Simulation summary

| Compound | Space group | Case | Theory | Remark | Result | observed |
|---|---|---|---|---|---|---|
| anti-Ruddlesden-Popper Ca4OSb2 | - | - | r²SCAN | - | volume 25.7 Å³/atom | volume = 25.53 Å³/atom (diffraction) |
| lithium gallium tin oxide (LiGaSn2O6) | R3, no. 146 | - | PBEsol | - | bulk modulus 144 GPa | - |
| Zr-Ru-Al compound Zr2RuAl3 | R-3m, no. 166 | - | HSE06 | - | lowest optical phonon at the zone centre (negative if imaginary) 107.8 cm⁻¹ | - |
| L10 CoPt | P4/mmm | - | PBEsol+DMFT | - | largest lasting moment of a d shell in the paramagnet 1.391 μB; largest instantaneous moment of a d shell 1.845 μB; mass enhancement of the quasiparticles 3.207 | - |
| lanthanum iron zinc oxide (La2FeZnO6) | R-3, no. 148 | - | r²SCAN | - | net moment 0.40 μB/atom | - |
| zirconium selenide (ZrSe5) | Cmcm, no. 63 | uniaxial strain ∥ [001]: -0.8% | LDA | - | volume 24.8 Å³/atom | - |
| potassium actinium lanthanum selenide (K2AcLaSe4) | P2/m, no. 10 | - | SOGGA | - | calculated band gap 2.21 eV | - |
| ordered Mg0.5Cd0.5S | P-4m2, no. 115 | - | HSE06+BSE | - | refractive index at 589 nm with excitons 2.453 | - |
| gold zinc germanide (AuZnGe) | F-43m, no. 216 | - | rev-vdW-DF2 | without LO-TO splitting | top optical phonon 147 cm-1 | - |
| S2SeTeZn4 | I-4, no. 82 | +2% biaxial strain parallel to (100), zero out-of-plane strain | PBEsol | - | energy relative to the unstrained cell 7.614 meV/atom; mean in-plane stress, positive in tension 2.662 GPa | - |
| FeB-type lanthanum monosilicide | Pnma, no. 62 | - | PBEsol | - | volume 24.8 Å³/atom | volume = 25.16 Å³/atom (diffraction) |
| AsCuPtS2 | Cmc2_1, no. 36 | - | r²SCAN | - | volume 17.5 Å³/atom | volume = 17.45 Å³/atom (diffraction) |
| Ta2CN | Amm2 | - | HSE06 | - | calculated band gap 0.00 eV | - |
| ordered Cd0.25Zn0.75O | P-43m, no. 215 | - | PET-OMAD-S (machine-learned potential) | - | shear modulus (Hill average) 32.25 GPa; Young's modulus (Hill average) 89.46 GPa; elastic constant C11 155.7 GPa; elastic constant C12 119.8 GPa; elastic constant C44 47.73 GPa; Poisson's ratio (Hill average) 0.387 | - |
| CHf3N3Ru | Pm-3m, no. 221 | - | MACE-MPA-0 (machine-learned potential) | - | bulk modulus 257 GPa | - |
| SrCuCl4 | I4/mcm | - | LDA | not the ground state; doubtful | volume 22.7 Å³/atom | - |